First-principles data

Calculations on TaNi2Pd in Pmmn with r²SCAN yield an atomic volume of 13 A^3/atom.
Calculations on rhombohedral Rh$_2$RuAl$_4$ in R3m with r2SCAN+rVV10 yield an atomic volume of 14 A^3/atom.
Calculations on orthorhombic Mn$_5$CoSi$_6$ in Immm with GGA-PBEsol (remark: not the ground state) yield an atomic volume of 13 A^3/atom.
With LDA, we obtain for tetragonal Mo$_3$Al$_2$ in P4/mbm (at 10 GPa) an atomic volume of 14 A^3/atom.
Calculations on tetragonal Sr$_2$RhH$_5$ in I4mm with LDA yield an atomic volume of 13 A^3/atom.
With GGA-PBEsol, we obtain for monoclinic Ag$_8$Al in C2/m (remark: doubtful) an atomic volume of 16 A^3/atom.
With SevenNet-l3i5 (machine-learned potential), we obtain for orthorhombic Ti$_2$Pd$_3$NiGe$_3$ in Amm2 (biaxial ε$_∥$ = -1.5%, (001) plane) an atomic volume of 15 A^3/atom.
Calculations on hexagonal Ta$_4$SnC$_2$Se in P$\bar{6}$m2 (+3% [1$\bar{1}$00] uniaxial strain) with PET-MAD-S 1.6 (machine-learned potential) yield an atomic volume of 15 A^3/atom.
Calculations on La2PdAuAg4 in P1 (P1 order with 67% unlike pairs) with r²SCAN yield an atomic volume of 22 A^3/atom.
With r²SCAN, we obtain for Ag2AlGaGeO6 in C2 an atomic volume of 12 A^3/atom.
With EAM (force field), we obtain for tetragonal CoAg$_6$Al in P4/mmm (remark: not the ground state) an atomic volume of 16 A^3/atom.
With r²SCAN, we obtain for TaNb3P4 in P21/m (at 3 GPa) an atomic volume of 16 A^3/atom.
Calculations on langasite-type Sr$_3$Fe$_3$Si$_2$SbO$_{14}$ (ferromagnetic alignment) with r²SCAN (remark: doubtful: the cell isn't fully relaxed) yield an atomic volume of 13 A^3/atom.
With LDA, we obtain for PdAuAl2 in P4/mmm an atomic volume of 15 A^3/atom.
Calculations on triclinic C$_{18}$H$_{12}$AgS$_{12}$ in P$\bar{1}$ with rVV10 yield an atomic volume of 13 A^3/atom.
When AgCuS (Cmcm) is measured, the volume is 18.00 Å³/atom (diffraction). With GGA-PBEsol, we obtain for orthorhombic AgCuS in Cmcm an atomic volume of 18 A^3/atom.